DFT results

BaTiS3 (space group C2/m), on the lattice of BaHfS3 by GGA-PBEsol (remark: without LO-TO splitting) => highest-frequency Γ mode without LO–TO splitting 353 1/cm [measured: unstrained BaTiS3 (hexagonal room-temperature phase, P63cm): highest zone-centre phonon = 385 cm⁻¹ (300 K, polarized Raman)]